DFT results

In the lab, unstrained Sr2NiMoO6 (I4/m) shows a volume of 12.16 Å³/atom (diffraction). We ran PBEsol on Sr2NiMoO6 [Fm-3m] (-2% biaxial strain in the (001) plane) and found that its volume is 11.7 Å³/atom. In the lab, unstrained InGaZnO4 (R-3m) shows a band gap of 3.5 eV (single crystal). When InGaZnO$_{4}$ (indium gallium zinc oxide) [No. 160] (biaxially strained by +2% in the (0001) plane, cell otherwise fixed) is calculated with PBEsol, the computed band gap is 1.03 eV. When CuAu-ordered GaAlN2 [P-4m2] is calculated with PBE, the computed smallest direct gap is 2.654 eV. When Cu$_{4}$BN$_{2}$Cl [No. 123] is calculated with PBEsol, the formation energy is 0.14 eV/atom. When Rh$_{6}$ScAsP$_{3}$ [No. 174] is calculated with LDA, the density of states within about 0.4 eV of the Fermi level is 0.480 states/eV per atom. When TiSeTe [No. 186] is calculated with LDA, the computed band gap is 0.00 eV. We ran PBE on Ni4SiGe3 [Pm] (+1% biaxial strain in the (010) plane) and found that its lattice constant a is 5.408 Å, its lattice constant b is 3.401 Å, its lattice constant c is 5.858 Å, its density is 7.409 g/cm³, its mean distance to the nearest neighbour is 2.345 Å and its shortest distance from Si to its first shell of neighbours is 2.286 Å. We ran HSE06 on a free-standing 2D crystal of NiO$_{8}$Cl$_{2}$ (biaxially strained in plane by +1%) and found that its magnetic moment is 0.18 μB/atom. When Sn$_{2}$S$_{2}$SeTe [No. 156] (under uniaxial strain of -1.5% in the [0001] direction) is calculated with PBE+D3(BJ), the volume is 24.9 Å³/atom. When Li$_{2}$OsFeN$_{6}$ (lithium osmium iron nitride) [No. 148] is calculated with r²SCAN+rVV10, the density of states within about 0.2 eV of the Fermi level is 0.691 states/eV per atom and the largest spin moment on one atom is 0.000 μB. When Sc$_{2}$BeP$_{2}$S [No. 187] is calculated with PBE, the computed band gap is 0.41 eV. We ran PBEsol on ordered Sc$_{0.5}$Ga$_{0.5}$N [No. 156] (+4.5% equibiaxial strain in (11$\bar{2}$0)) and found that its volume is 13.5 Å³/atom. When SnPtS$_{4}$ (tin platinum sulfide) [No. 10] (biaxially strained by +2% in the (001) plane, cell otherwise fixed) is calculated with PBE+D3(BJ), the electron effective mass is 0.51 m_e. We ran PBE on CoPt$_{2}$PdSi$_{4}$ (cobalt platinum palladium silicide) [No. 6] (-1% equibiaxial strain in (100)) and found that its volume is 14.2 Å³/atom. We ran HSE06@PBE on a free-standing 2D crystal of Bi$_{3}$SbTe$_{6}$ (biaxially strained in plane by +1.6%) and found that its ionization potential is 5.59 eV. We ran PBEsol+D3(BJ) on In2GaAlN4 [P1] (P1 order with 56% unlike pairs) (remark: doubtful: it includes the strain energy of another functional's geometry) and found that its energy relative to the Cm order is 0.404 meV/atom. When FePdB$_{2}$ (iron palladium boride) [No. 119] is calculated with MACE-MPA-0 (machine-learned potential), the bulk modulus is 221 GPa. We ran r²SCAN on Rb$_{2}$Ni$_{3}$MnF$_{12}$ (rubidium nickel manganese fluoride) [No. 166] and found that its largest spin moment on one atom is 2.970 μB. We ran PBE on Mn4FeNiB4 [C2/m] (on the lattice of W4FeNiB4) and found that its density of states within about 0.2 eV of the Fermi level is 0.642 states/eV per atom, its spin polarisation near the Fermi level is -8.18 % and its largest spin moment on one atom is 2.491 μB. When Hf5Nb3C8 [P4/mmm] (-1.5% biaxial strain in the (100) plane) is calculated with PBEsol, the computed band gap is 0.00 eV. We ran MACE-MPA-0+D3(BJ) (machine-learned potential) on B20 RuGe (+1.5% equibiaxial strain in (001)) and found that its volume is 14.4 Å³/atom. We ran r²SCAN on CuLaOSe [No. 129] and found that its formation energy is -2.26 eV/atom. We ran PBEsol on 2H-GaCuO$_{2}$ [No. 194] (+1.5% equibiaxial strain in (0001)) and found that its electron effective mass is 0.45 m_e. We ran PBE on CoPt$_{2}$NiSi$_{4}$ (cobalt platinum nickel silicide) [No. 6] (+3% equibiaxial strain in (001)) and found that its lattice constant a is 5.481 Å, its lattice constant b is 3.583 Å, its lattice constant c is 5.743 Å, its density is 9.132 g/cm³, its mean distance to the nearest neighbour is 2.349 Å and its shortest distance from Pt to its first shell of neighbours is 2.448 Å.